DFT results

Q: What does SevenNet-l3i5 (machine-learned potential) give for SbInO3 (Pnma) (remark: without LO-TO splitting)?
A: The highest zone-center phonon frequency is 538 cm⁻¹.

Task: estimate the DFT (PBEsol) result for Ga4Co8NbTa3 (#221) (spin-restricted).
Answer: volume 12.6 Å³ per atom

Q: What does PET-OMat-S (machine-learned potential) give for ordered In0.5Ga0.5Sb (#123)?
A: The lowest optical phonon at the zone centre (negative if imaginary) is -33.98 cm⁻¹.

Task: estimate the vdW-DF-cx result for AgRbCs2F6 (#225) (in the Cs2RbCuF6 lattice) (remark: doubtful: a missing or small moment may come from starting with too little spin, or none).
Answer: density of states within about 0.2 eV of the Fermi level 0.897 states/eV per atom

Q: What does TM give for Ga2CuTa (#123)?
A: The density of states within about 0.2 eV of the Fermi level is 0.220 states/eV per atom and the mean Fermi velocity is 7.575 10⁵ m/s.

Task: estimate the vdW-DF3-opt1 result for Kr (#225).
Answer: volume 42.1 Å³ per atom

Q: What does DFT (r2SCAN) give for SiGe8C (R3m)?
A: The calculated band gap is 0.00 eV.

Q: What does optB88-vdW give for Pd3SeS5 (#146) ((0001) in-plane biaxial strain of +1%)?
A: The density of states within about 0.2 eV of the Fermi level is 0.349 states/eV per atom.

Q: What does DFT (r2SCAN) give for ZnIrLa (#189)?
A: The lattice constant a is 7.299 Å, the lattice constant c is 4.066 Å, the density is 10.53 g/cm³ and the mean distance to the nearest neighbour is 2.811 Å.

Task: estimate the rVV10 result for C13H6F3I2N (#19) (at a pressure of 6 GPa) (remark: doubtful: the cell isn't fully relaxed).
Answer: volume 10.9 Å³ per atom
As measured, C13H6F3I2N (P212121) at ambient pressure has a volume of 13.91 Å³/atom (120 K, diffraction).

Task: estimate the PET-MAD-S 1.6 (machine-learned potential) result for Ta3Si5Ge (#5).
Answer: volume 14.5 Å³ per atom

Task: estimate the DFT (PBEsol) result for Al6CuRh (#187).
Answer: density of states within about 0.2 eV of the Fermi level 0.348 states/eV per atom

Task: estimate the DFT-LDA result for C2H7N3S2 (#2).
Answer: mean electron effective mass 1.60 electron masses

Task: estimate the r2SCAN+rVV10 result for Ti3C2Si MAX phase (at a pressure of 6 GPa).
Answer: density of states within about 0.4 eV of the Fermi level 0.291 states/eV per atom

Q: What does DFT-LDA give for h-W2N3 (at a pressure of 6 GPa)?
A: The calculated band gap is 0.00 eV.

Task: estimate the DFT (r2SCAN) result for ZnCu2Rh2 (#166).
Answer: density of states within about 0.2 eV of the Fermi level 0.774 states/eV per atom

Task: estimate the rev-vdW-DF2 result for SnZr3Se6Te2 (#1) (at a pressure of 3 GPa).
Answer: density of states within about 0.4 eV of the Fermi level 0.297 states/eV per atom

Q: What does DFT (PBEsol) give for UWB4 (Cmmm) (remark: doubtful)?
A: The largest spin moment on one atom is 0.510 μB.

Q: What does hybrid DFT (HSE06) give for Ti2CoNi2Si4 (P-3m1)?
A: The calculated band gap is 0.00 eV.

Task: estimate the DFT (r2SCAN) result for CrLiKO4 (#82) ((001) in-plane biaxial strain of -1%) (remark: doubtful).
Answer: mean electron effective mass 5.07 electron masses

Task: estimate the DFT-LDA result for monoclinic Y2O3 (C2/m) (at 20 GPa).
Answer: calculated band gap 4.20 eV
In the lab, Y2O3 (bixbyite, Ia-3) at ambient pressure shows a band gap of 5.5 eV.

Q: What does DFT (r2SCAN) give for Pb5S3SeTe (#160)?
A: The lattice constant a is 4.333 Å, the lattice constant c is 53.01 Å, the density is 7.738 g/cm³ and the mean distance to the nearest neighbour is 3.040 Å.

Task: estimate the DFT (r2SCAN) result for BiInAu2 (#47).
Answer: formation energy -0.09 eV per atom

Task: estimate the DFT-LDA result for ZnCaPH (#186).
Answer: hole mass (harmonic mean over directions) 0.379 m_e